Calculated properties

ZrSiC2 in P6_3mc, #186, -3% (0001) biaxial strain | GW (G0W0 from PBE) | theoretical direct band gap 1.076 eV
beta-sodium hydrogen sulfate | PBEsol | theoretical direct band gap 5.863 eV
ordered ZnS0.5Se0.5 in P3m1, #156 | HSE06+D3(BJ) | theoretical direct band gap 2.744 eV
ordered Mg0.25Cd0.5Zn0.25O in Pm, #6, sheared by +5.4% between the [100] and [010] axes | GW (G0W0 from PBE) | theoretical direct band gap 1.291 eV
HfTiO4 in I41md, +0.75% biaxial strain in the (001) plane | GW (G0W0 from PBE) | theoretical direct band gap 4.114 eV
silver thiophosphate (Ag3PS4) in Pmn2_1, #31, +3.6% equibiaxial strain in (001), other strain components zero | LDA | theoretical direct band gap 0.876 eV [measured: unstrained Ag3PS4 (Pmn21): band gap = 2.43 eV (powder, diffuse reflectance)]
fluorite SrCl2 in Fm-3m, on the lattice of BaCl2 | GW (G0W0 from LDA) | theoretical direct band gap 7.579 eV [measured: unstrained SrCl2 (Fm-3m): band gap = 7.5 eV]
ZrTiO4 in C2/m, +0.8% uniaxial strain along [010] | PBE | theoretical direct band gap 3.388 eV [measured: unstrained ZrTiO4 (alloy, Pbcn): band gap = 3.65 eV (diffuse reflectance at room temperature)]
molybdenum disulphide (MoS2), nanosheet, uniaxially strained in-plane by +1.6%, normal to a shortest lattice vector, remaining dimensions unchanged | PBEsol | theoretical direct band gap 1.719 eV
tantala (Ta2O5) in Cmmm, #65, +2.25% (001) biaxial strain | r2SCAN0 | theoretical direct band gap 5.232 eV [measured: unstrained Ta2O5 (Amm2): band gap = 4.0 eV (powder, diffuse reflectance)]
KYOS in Pmm2 | PBE | theoretical direct band gap 1.646 eV
hafnia (HfO2) in Pbca, #61 | HSE06@PBE | theoretical direct band gap 5.813 eV [measured: HfO2 (phase not stated): smallest direct gap = 5.9 eV]
argutite (germania), P = 15 GPa | GW (G0W0 from PBE) | theoretical direct band gap 4.213 eV [measured: GeO2 (rutile, P42/mnm) at ambient pressure: band gap = 4.68 eV]
ordered AlSe0.5S0.5 in P3m1, #156, fixed Ga2SeS cell | HSE06@PBE | theoretical direct band gap 2.869 eV
Sc2H3P3O9 in P63/m, -1.5% biaxial strain in the (0001) plane | HSE06 | theoretical direct band gap 6.758 eV
Na3WN3 in Cc, #9, +1.5% equibiaxial strain in (010), other strain components zero | PBE0@PBE | theoretical direct band gap 3.429 eV